{"formula": "α-Al2O3", "xc": "a learned potential, at 300 K with vibrations, on a structure that the potential relaxed and DFT didn't", "volume at 300 K from a machine-learned potential including vibrational effects [Å^3/atom]": 8.50, "experimental value": "volume 8.50 Å³/atom (diffraction)"}